LiIr [P-6m2] was studied in PET-OMAD-S (machine-learned potential), where its E_f equals -0.18 eV per atom.
Within LDA, wurtzite SiGe [P63mc] (-0.75% uniaxial strain along [1-100]) is found to have a cell volume per atom of 20.5 Å3/atom.
Within r2SCAN+D4, MgZnO2 [R-3m] (remark: doubtful: it includes the strain energy of another functional's geometry) is found to have a relative total energy (Cm phase taken as zero) of -18.07 meV atom⁻¹.
Within LDA, MgCdZn2O4 [P3m1] (P3m1 order with 10% unlike pairs) is found to have a cell volume per atom of 12.6 Å3/atom.
Within PBEsol, InAl3Sb4 [Pmm2] (on the lattice of GaAl3Sb4) is found to have a density of electronic states g(E) within roughly 0.2 eV on either side of the Fermi level of 0.620 states/eV per atom.
Th2N2Se [I4/mmm] was studied in LDA (remark: without LO-TO splitting), where its highest optical phonon frequency at Γ equals 580 cm⁻¹.
Within PBEsol, HfZrO4 [Pc] (-2.4% uniaxial strain along [001]) is found to have an energy difference ΔE with respect to the unstrained lattice of 6.720 meV atom⁻¹ and a uniaxial stress (tension positive) of -7.938 GPa.
CdI2 [R-3m] was studied in PBE0, where its theoretical VBM–CBM gap equals 3.82 eV. Measurements on CdI2 (phase not stated) find a band gap of 3.48 eV.
Within rev-vdW-DF2, α-Na2MoO4 (-1% uniaxial strain along [001]) is found to have a directionally averaged hole effective mass (harmonic mean) of 6.806 mₑ.
Within GW (G0W0 from PBEsol), rutile GeO2 [P42/mnm] (-1.5% uniaxial strain along [001]) is found to have a theoretical VBM–CBM gap of 3.88 eV. In the lab, unstrained GeO2 (rutile, P42/mnm) shows a band gap of 4.68 eV (10 K, optical absorption).
Within HSE06@PBE, NaGaSi2O6 clinopyroxene (+0.75% uniaxial strain along [100]) is found to have a theoretical direct gap Eg,dir of 5.970 eV.
Ba2ScTaO6 [Pmm2] (+3% uniaxial strain along [100], other dimensions held) was studied in r2SCAN (remark: doubtful), where its electron band mass equals 0.61 mₑ.
Within PBEsol, InGa2P3 [Imm2] (at 4 GPa) is found to have a total (electronic + ionic) dielectric constant of 12.7.
Within SevenNet-0 (machine-learned potential), TiSiO4 [P21] is found to have a cell volume per atom of 20.9 Å3/atom.
ZnNi2O4 [Imma] (on the lattice of ZnV2O4) was studied in PBE, where its theoretical VBM–CBM gap equals 0.00 eV.
Within SevenNet-0 (machine-learned potential), LuLaSn6 [P4/mmm] is found to have a cell volume per atom of 26.8 Å3/atom.
CsLiCoF4 [P4/mmm] was studied in r2SCAN, where its cell volume per atom equals 16.0 Å3/atom.
Within GLLB-SC, PbSi4C5 [I-4] is found to have an electron band mass of 0.36 mₑ.
cubic CaVO3 [Pm-3m] (at 6 GPa) was studied in LDA (remark: doubtful), where its maximum local spin moment equals 0.000 μ_B.
Cu2InGaO4 [P-3m1] was studied in PBE+D4, where its cell volume per atom equals 12.5 Å3/atom.
diamond-cubic Ge [Fd-3m] (at 1.5 GPa) was studied in LDA, where its Hill shear modulus equals 51.99 GPa, its Young's modulus (Voigt–Reuss–Hill average) equals 128.3 GPa, its elastic constant C11 equals 130.8 GPa, its elastic constant C12 equals 55.24 GPa and its elastic constant C44 equals 64.37 GPa. Experimentally, Ge (Fd-3m) at ambient pressure has a shear modulus of 54.8 GPa and a C12 of 49.4 GPa (298 K). Experimentally, Ge (cubic, Fd-3m) at ambient pressure has a C44 of 66.7 GPa (single crystal). Experimentally, Ge (diamond, Fd-3m) at ambient pressure has a Young's modulus of 136 GPa (isotropic polycrystal average) and a C11 of 129 GPa.
Within PET-OMAD-S (machine-learned potential), Ga2AlN3 [P63mc] is found to have an E_f of -0.90 eV per atom.
SnGeSi2O8 [Imm2] (+2% biaxial strain in the (010) plane) was studied in PBEsol, where its cell volume per atom equals 9.6 Å3/atom.
Within LDA, NbMoSe3Te [P3m1] (+0.8% biaxial strain in the (0001) plane) is found to have a cell volume per atom of 21.8 Å3/atom.